First-principles data

According to HSE06+D3(BJ), C6H15N3O7 [P21] has a calculated energy gap of 5.84 eV.
At the DD-r2SCANH level, C10H6Cl2N2S2 [P-1] (at 2 GPa) shows a calculated minimum direct energy gap of 4.355 eV.
According to DFT (PBEsol), As3WY [P21/m] has a cell volume per atom of 29.4 Å³ per atom.
According to hybrid DFT (HSE06), ordered Ga0.125Al0.875P0.25As0.75 [Pm] (biaxially strained by -1% in the (100) plane) has a cell volume per atom of 21.9 Å³ per atom.
According to DFT (PBEsol), CoAsS [P21/c] has a cell volume per atom of 14.3 Å³ per atom. In experiments on CoAsS (Pca21), the volume is 14.51 Å³/atom (diffraction).
According to DFT (r2SCAN), AuPd3Ti4 [Pm] has a ⟨dNN⟩ (Ti site, 7-fold coordination) of 2.756 angstrom.
According to PET-OMat-S (machine-learned potential), Ga3Hf2 [Cmcm] (+0.75% [010] uniaxial strain) has a cell volume per atom of 17.9 Å³ per atom. As measured, unstrained Ga3Hf2 (Fdd2) has a volume of 17.53 Å³/atom (diffraction).
According to hybrid DFT (HSE06), ordered Cd2PdGa0.5Al0.5 [P-6m2] (biaxially strained by +1.2% in the (0001) plane) has a density of states within about 0.2 eV of the Fermi energy of 0.197 states/eV per atom.